Compound  Space group  System  Theory  Volume [Å³/atom]  experiment
Lu4S4SeTe  C2/m  -  r²SCAN  26.9  -
Al4NSb3  Cm  -  GGA-PBEsol  22.8  -
HMgPRa  P3m1  +0.5% (0001) biaxial strain  PET-MAD-S 1.6+D3(BJ) (machine-learned potential)  23.2  -
Cd3HgO4  Pmmm  uniaxially strained by +3% along [010]  GGA-PBEsol  13.3  -
In2N4ScY  P4mm  -  SevenNet-l3i5+D3(BJ) (machine-learned potential)  12.9  -
Mg2ScSn  P4/mmm  -  GGA-PBEsol  21.2  -
zinc blende HgTe  -  -  r²SCAN+D3(BJ)+SOC  34.5  volume = 33.70 Å³/atom (diffraction)
L10 PtV  -  -  GGA-PBEsol  13.7  volume = 14.08 Å³/atom (diffraction)